Crystal & Symmetry & System & experiment & Theory & Remark & Result \\
\hline
B1 KBr & - & - & static permittivity = 4.78 (bulk) & HSEsol & - & low-frequency dielectric constant 5.0 \\
VOCl & Pmmn & - & band gap = 2.0 eV & HSEsol & - & computed E_gap 2.84 eV \\
ordered Ba0.5Sr0.5TiO3 & Fm-3m & with r2SCAN cell and atomic positions & Ba0.5Sr0.5TiO3 (alloy, Pm-3m): optical gap = 3.96 eV (film) & DD-RSH-CAM with spin-orbit coupling & - & computed E_gap 4.12 eV \\
orthorhombic PrScO3 & - & with r2SCAN cell and atomic positions & band gap = 4.74 eV & CAM-B3LYP & 4f levels left out & computed minimum direct energy gap 9.30 eV \\
inverse spinel NiFe2O4 & Imma & - & NiFe2O4 (Fd-3m): ordered moment = 4.73 μB (for Fe, octahedral site, neutron diffraction); NiFe2O4 (inverse spinel, Fd-3m): ordered moment = 2.22 μB (for Ni, octahedral B site, neutron diffraction) & LAK & - & μ_spin(Ni) 1.62 μB; μ_spin(Fe) 3.91 μB \\
jalpaite Ag3CuS2 & - & - & a = 8.673, c = 11.756 Å (jalpaite) & HSE06+D3 & - & lattice constant a 8.095 Å; c-axis lattice parameter 12.460 Å \\
MoBr3 & Pmmn & - & - & r2SCAN0 & - & computed minimum direct energy gap 4.49 eV \\
layered LiCoO2 & - & after r2SCAN+U structural relaxation & - & G0W0 from PBE & - & computed minimum direct energy gap 2.13 eV \\
paramelaconite (Cu4O3) & - & - & a = 5.84, c = 9.93 Å (paramelaconite, tetragonal) & LDA & - & lattice constant a 5.725 Å; c-axis lattice parameter 9.637 Å \\
HgCl2 & Pnma & - & volume = 27.37 Å³/atom (diffraction) & vdW-DF-cx & - & V/N 27.0 Å3/atom \\
oldhamite (CaS) & - & - & band gap = 4.43 eV (roughly, an indirect gap between Γ and X, at an unstated temperature) & revPBE+D3 & - & computed E_gap 2.35 eV \\
CsSbSe2 & P21/c & - & - & HSE06+D3 & - & computed minimum direct energy gap 2.30 eV \\
Al2Mo3O12 & P21/c & geometry optimized at the r²SCAN+rVV10 level & - & r2SCAN & of the electrons alone, at long wavelengths & RI 1.78; linear birefringence 0.0213 \\
tetragonal Heusler Rh2FeSn & - & - & - & LAK & - & E_form -0.35 eV/atom \\
α-Sb5O7I & - & - & - & revPBE & it relaxed far from the starting structure & E_form -1.09 eV/atom \\
Pb5(PO4)3Cl & P63/m & - & refractive index = 2.06 (pyromorphite, at 589 nm, mean index), size of the birefringence = 0.012 (pyromorphite, at 589 nm) & r2SCANh & of the electrons alone, at long wavelengths & RI 1.99; linear birefringence 0.00189 \\
alpha-MnS & Fm-3m & - & a = 5.202 Å (rock salt, 130 K) & revPBE+D3 & D3 may have made this false & lattice constant a 5.025 Å \\
CrB & Cmcm & - & volume = 8.55 Å³/atom (diffraction) & r2SCAN+rVV10 & - & V/N 8.2 Å3/atom \\
calomel (HgCl) & - & - & formation enthalpy = -265.4 kJ/mol for Hg2Cl2 (298 K) & HSE06, corrected for spin-orbit coupling & - & E_form -0.67 eV/atom \\
SrBi2O6 & P-31m & with r2SCAN cell and atomic positions & optical gap = 1.93 eV (diffuse reflectance) & r2SCANh & - & computed E_gap 2.55 eV \\
YNiAl2 & Cmcm & - & - & PET-OMat (a learned potential that was trained on PBE), at its own relaxed structure and not DFT's & - & V/N 17.8 Å3/atom \\
BaLa2ZnO5 & I4/mcm & - & static permittivity = 20.3 (ceramic, at microwave frequency) & PBE & - & low-frequency dielectric constant 41.2 \\
trirutile CoSb2O6 & - & - & volume = 11.14 Å³/atom (diffraction) & r2SCAN0 & - & V/N 11.0 Å3/atom \\
rock-salt AgBr & Fm-3m & - & bulk modulus = 43.81 GPa (195 K) & RPBE & - & B_0 28 GPa \\
langasite-type Ca3Ga3TaSi2O14 & - & - & a = 8.112, c = 4.986 Å (diffraction) & SCAN & - & lattice constant a 8.087 Å; c-axis lattice parameter 4.968 Å \\
tetragonal PbTiO3 & P4mm & - & volume = 12.62 Å³/atom (298 K, diffraction) & HSE06 & - & V/N 13.6 Å3/atom \\
monteponite (CdO) & - & - & a = 4.695 Å (298 K) & vdW-DF-cx & - & lattice constant a 4.698 Å \\
Mn2SiO4 & Pnma & - & ordered moment = 5 μB (orthorhombic, for Mn, 4.2 K) & SCAN & - & μ_spin(Mn) 4.21 μB \\
filled skutterudite PrFe4P12 & - & - & - & HSE06 & - & shear modulus of a randomly oriented polycrystal 133 GPa; tensile modulus (isotropic) 315 GPa; orientation-averaged Poisson's ratio 0.188; second-order elastic constant C11 355 GPa; second-order elastic constant C12 75.5 GPa; second-order elastic constant C13 75.5 GPa \\
B1 MgS & - & - & volume = 17.61 Å³/atom (diffraction) & SCAN & - & V/N 17.4 Å3/atom \\
1T-PtS2 & - & geometry optimized at the r²SCAN+rVV10 level & - & G0W0 from PBE & - & computed minimum direct energy gap 1.32 eV \\
marcasite-type OsP2 & Pnnm & - & formation enthalpy = -31.5 kcal/mol (298 K) & PBE & - & E_form -0.54 eV/atom \\